Calculated properties

Compound & Space group & Case & Theory & Remark & Cell volume per atom [Å³ per atom] & observed \\
\hline
Mg2Hg4Se5S & Cm & (100) plane strained biaxially by -0.75% & HSE06 & - & 27.5 & - \\
BiInSb2S6 & Cm & at 2 GPa & r2SCAN+D3(BJ) & - & 23.3 & - \\
CrMn2Ni & Fm-3m & - & optPBE-vdW & doubtful & 11.9 & - \\
AgBS2 & C2/c & - & r2SCAN & - & 19.8 & - \\
BaSrHf3O8 & Cm & - & MACE-MPA-0 (machine-learned potential) & - & 16.1 & - \\
ordered CdSe0.5Te0.5 & Pmmn & - & PBEsol & - & 25.0 & - \\
CaNi2PtAl2 & Cmmm & - & r2SCAN+rVV10 & - & 15.5 & - \\
ZrZnGe2 & P4/nmm & - & SevenNet-l3i5 (machine-learned potential) & - & 17.6 & - \\
LiLu2NbO6 & R3 & - & HSE03+SOC & - & 12.9 & - \\
Zr2MoAg & P4/mmm & - & r2SCAN & - & 19.4 & - \\
GaCl2Br & C2/m & at p = 6 GPa & LDA & - & 22.4 & - \\
Sn2GaO & R3m & - & r2SCAN & - & 21.0 & - \\
La4Ag3Zn & P4/mmm & - & rev-vdW-DF2 & - & 26.8 & - \\
Pb2SiGe2C & P3m1 & - & PBEsol & - & 23.5 & - \\
Zr2InAlC & P4/mmm & - & LDA & - & 16.5 & - \\
SnGe3S2Se2 & R3m & at 1.5 GPa & HSE12s & - & 22.4 & - \\
Hg2AsI2 & P-1 & at p = 6 GPa & r2SCAN+D3(BJ) & - & 27.8 & - \\
InGaAl4P6 & P3m1 & -1% biaxial strain in the (0001) plane & GFN1-xTB (tight binding) & - & 22.0 & - \\
cubic hafnium(IV) oxide & Fm-3m & - & PET-OMAD-S+D3(BJ) (machine-learned potential) & - & 10.4 & volume = 11.15 Å³/atom (diffraction) \\
211 MAX phase Ta2AlC & - & - & PET-OMat-S (machine-learned potential) & - & 14.5 & - \\
ordered PtS0.5Se1.25Te0.25 & P3m1 & - & r2SCAN+D3(BJ) & - & 20.8 & - \\
La2MgZnN & P4/mmm & at 4.5 GPa & SevenNet-l3i5 (machine-learned potential) & - & 21.4 & - \\
SnMgSe2 & P6_3mc & +1.6% [1-100] uniaxial strain & BEEF-vdW & - & 30.2 & - \\
CuHg2InTe4 & Cm & - & MACE-MPA-0 (machine-learned potential) & - & 34.1 & - \\
Ti3P & Pm-3n & - & PBEsol & - & 14.3 & - \\
ZrVO4 & Pc & - & HSE06 & - & 10.6 & - \\
LiZn2GaS4 & I-42m & at p = 15 GPa & r2SCAN0 & - & 16.7 & - \\
indium thiobromide (InSBr) & C2/m & - & r2SCAN+D3(BJ) & - & 28.7 & - \\
zinc fluosilicate (ZnSiF6) & R-3 & - & PBEsol & - & 11.3 & - \\
ordered In2As0.5P0.5Bi & I-4 & - & HSE06 & - & 32.1 & - \\
Sc3As2S & P-3m1 & - & PET-OMAD-S (machine-learned potential) & - & 18.9 & - \\
thenardite-type disilver sulfate & - & - & MACE-MPA-0 (machine-learned potential) & - & 14.6 & volume = 13.40 Å³/atom (diffraction) \\